Simulation summary

PET-OMAD-S (machine-learned potential) run on GeSi5N8 (F-43m), at 4 GPa finished: volume = 8.4 Å³ per atom
LDA run on Al3As2Sb (P3m1, No. 156) (remark: without LO-TO splitting) finished: highest zone-center phonon = 373 cm⁻¹
SevenNet-l3i5 (machine-learned potential) run on WZrTi2N4 (Pmm2, No. 25) (remark: without LO-TO splitting) finished: highest zone-center phonon = 676 cm⁻¹
PBEsol run on Sr2MnSeO6 (I4/m) (remark: not the ground state) finished: formation energy = -2.00 eV per atom
rigid-ion Morse (force field) run on cuprite (red copper oxide), +4.5% shear, axes [110] and [001] (remark: without LO-TO splitting) finished: highest zone-center phonon = 707 cm⁻¹; vs experiment: unstrained Cu2O (cuprite, Pn-3m): highest zone-centre phonon 605 cm⁻¹ (single crystal, infrared reflectance with Kramers-Kronig transformation)
LDA run on rhombohedral perovskite lanthanum aluminium oxide finished: calculated band gap = 3.77 eV; vs experiment: band gap 5.6 eV (single crystal, optical measurement)
GFN1-xTB (tight binding) run on Ti3MoC4 (R-3m) finished: elastic constant C44 = 127.5 GPa, Poisson's ratio (Hill average) = 0.271, longitudinal speed of sound in a polycrystal = 8.129 km/s, transverse speed of sound in a polycrystal = 4.559 km/s, elastic Debye temperature = 701.5 K
PET-OMAD-S (machine-learned potential) run on In3Ga2P4Sb (Cm, No. 8) finished: longitudinal speed of sound in a polycrystal = 4.650 km/s, transverse speed of sound in a polycrystal = 2.549 km/s, elastic Debye temperature = 290.2 K
PBEsol run on WRuCo2 (P4/mmm, No. 123) finished: elastic constant C13 = 214.4 GPa, elastic constant C33 = 488.0 GPa, elastic constant C44 = 226.2 GPa, Poisson's ratio (Hill average) = 0.265, longitudinal speed of sound in a polycrystal = 6.328 km/s, transverse speed of sound in a polycrystal = 3.576 km/s
PBEsol run on SrInGaSnO6 (R3), on the lattice of SrAlInSnO6 (remark: without LO-TO splitting) finished: highest zone-center phonon = 674 cm⁻¹
HSE12s run on dilithium oxide (P4_2/mnm, No. 136), under uniaxial strain of -0.75% in the [100] direction finished: calculated smallest direct gap = 5.496 eV
PBEsol run on CsRbAgCl7 (I-4m2) finished: electron effective mass = 0.38 electron masses
HSE06 run on CsTlPb2Cl6 (R3, No. 146) (remark: without LO-TO splitting) finished: highest zone-center phonon = 238 cm⁻¹
r²SCAN run on Ba2SrLaO4 (C2/m, No. 12) finished: density of states within about 0.4 eV of the Fermi level = 0.231 states/eV per atom, highest zone-centre vibration of the computed cell = 372.0 cm⁻¹, energy of mixing from Ba3LaO4 and Sr3LaO4 in the C2/m structure = -9.919 meV/atom
PBEsol run on Ti2IrGe5 (C222, No. 21) finished: bulk modulus = 142 GPa
CHGNet 0.3.0 (machine-learned potential) run on monoclinic Cu2SiS3 finished: volume = 17.8 Å³ per atom